First-principles data

[hybrid DFT (HSE06)] InKCs2Br4 in P2/m: theoretical band-gap energy = 3.78 eV
[DFT (r2SCAN)] In2AlPd9 in Immm: volume per atom = 15.5 Å³ per atom
[HSE06+BSE] orthorhombic PbCl2, 8 GPa: n_BSE(589 nm) = 2.664; vs measured: PbCl2 (cotunnite, Pnma) at ambient pressure: refractive index = 2.217 (at 589 nm, natural mineral)
[DFT (r2SCAN)] ordered K2S0.5Se0.5 in P4/mmm: theoretical direct gap Eg,dir = 2.620 eV
[DFT (r2SCAN)] Co4IrTi in F-43m (remark: doubtful): theoretical band-gap energy = 0.00 eV
[DFT-PBEsol] GaIn5P5As in P3m1, biaxially strained by +2% in the (11-20) plane, cell otherwise fixed: lowest zone-center optical phonon frequency (negative if imaginary) = 32.81 1/cm
[DFT-PBEsol] zinc-blende AlAs, +3% [110] uniaxial strain: volume per atom = 23.2 Å³ per atom; vs measured: unstrained AlAs (F-43m): volume = 22.67 Å³/atom (diffraction)
[PET-OMAD-S (machine-learned potential)] BeCd2MgSSe3 in Pm: compression modulus = 54 GPa
[vdW-DF2] Re3Se4Te2 in P-3m1: theoretical band-gap energy = 0.00 eV
[SCAN] GeHf3C3Sn in Pmm2: average DOS within approximately ±0.2 eV of the Fermi level = 0.430 states/eV per atom
[DFT-PBEsol] Ca4Si2Se7S in Pm: theoretical direct gap Eg,dir = 2.325 eV
[rev-vdW-DF2] Zr2N in I4_1/amd, (001) in-plane biaxial strain of +4.5%: volume per atom = 17.1 Å³ per atom
[MACE-MPA-0 (machine-learned potential)] ordered MgS0.5Se0.5 in R-3m, (0001) in-plane biaxial strain of -3%: E_strain = 17.43 meV/atom, ⟨σ∥⟩ (tension positive) = -5.139 GPa
[DFT-PBEsol] Ga2Te5 in I4/m, (001) in-plane biaxial strain of -1.2%: lowest zone-center optical phonon frequency (negative if imaginary) = 59.17 1/cm, mean κ_lat (T = 300 K) = 2.704 W/mK, lattice thermal conductivity perpendicular to the c axis at 300 K = 2.503 W/mK, κL,c(300 K) = 3.105 W/mK, average lattice thermal conductivity of the isotopically pure crystal at 300 K = 2.752 W/mK
[PET-MAD-S 1.6 (machine-learned potential)] In2GeTe in I-42d, (001) in-plane biaxial strain of -1.6% (remark: without LO-TO splitting): top zone-centre optical mode = 248 1/cm
[DFT (r2SCAN)] Rh2MgCaN2 in Fmmm: volume per atom = 14.4 Å³ per atom